In the lab, AlN (wurtzite, P63mc) shows a bulk modulus of 208 GPa (powder, high-pressure XRD).
Q: What does r²SCAN give for aluminium nitride (P6_3mc, #186)?
A: The bulk modulus K is 73 GPa.

Task: estimate the Boltzmann equation in PET-MAD, on a structure that the potential relaxed and DFT didn't result for ordered Ga0.25Al0.75N (P-4m2, #115) (temperature: 300, grain: 20).
Answer: directionally averaged lattice contribution to the thermal conductivity at 300 K (MLFF + BTE) 122.30 W/(m K), BTE-calculated κ_latt in the direction of easiest heat flow at 300 K (ML interatomic potential) 144.72 W/(m K), κ_L along the lowest-κ direction at 300 K (MLIP, BTE) 77.44 W/(m K), κ_ph anisotropy ratio (max/min, 300 K, MLFF + BTE) 1.87, average isotopically pure lattice thermal conductivity at 300 K (BTE, machine-learning potential) 127.07 W/(m K) and average phonon linewidth as a percentage of frequency at 300 K from a BTE calculation with a machine learning potential (MLP) 0.20 %

Q: What does r²SCAN give for CaBeAlSiAs (P3m1, #156)?
A: The volume is 20 A^3/atom.

Task: estimate the PBEsol result for the (11-20) surface plane of Be7SnTe8 (P3m1, #156).
Answer: surface energy per unit area 0.4 J/m2

Task: estimate the r²SCAN result for Ag2InGaTe3Se (P1).
Answer: formation enthalpy -0.4 eV atom⁻¹

Q: What does r²SCAN give for Ta5W4B2 (Cmmm) (no spin)?
A: The volume is 15 A^3/atom.

Q: What does r2SCAN+rVV10 give for the (11-20) surface plane of GeAs4 (R-3m, #166)?
A: The surface energy per unit area is 0.4 J/m2.

Q: What does r²SCAN give for Lu4Cu3ZnSn4 (P3m1, #156)?
A: The G is 57 GPa and the Young's modulus E is 140 GPa.

Q: What does r2SCAN, without spin-orbit coupling, over all directions give for CsSbO(OH)4 (P-1)?
A: The CBM effective mass is 0.51 m0.

Q: What does harmonic phonons in HSE06 (as a correction to r2SCAN's) give for CuSc3O5 (Pbam, #55) (element: Cu)?
A: The rms vibrational amplitude of copper along a single axis at 0 K with the HSE06 hybrid functional is 0.0519 Å and the rms vibrational amplitude of copper along a single axis at 298 K with the HSE06 hybrid functional is 0.118 Å.

Q: What does r2SCAN+U give for the (2-1-13) surface plane of LuCu6Ta7O22 (R-3, #148)?
A: The surface energy per unit area is 1.1 J/m2.

Q: What does r2SCAN+rVV10 give for MoSi2-type Hf2Cu?
A: The formation enthalpy is -0.2 eV atom⁻¹.

Q: What does r2SCAN+U+rVV10 give for Cu2TiO3 (Pmmn)?
A: The crystal density is 5.96 g cm⁻³ and the energy relative to competing phases is 157 meV/atom.

Task: estimate the r2SCAN+rVV10 result for the (0001) surface plane of β-indium(II) selenide.
Answer: surface energy per unit area 0.1 J/m2

Experiment gives LaAgOS (P4/nmm) a volume of 18.53 Å³/atom (diffraction).
Q: What does r²SCAN give for lanthanum silver oxysulfide (P4/nmm, #129)?
A: The volume is 19 A^3/atom.

Task: estimate the r²SCAN result for La8Ti3W13O51 (P3m1, #156).
Answer: calculated energy gap 0.0 eV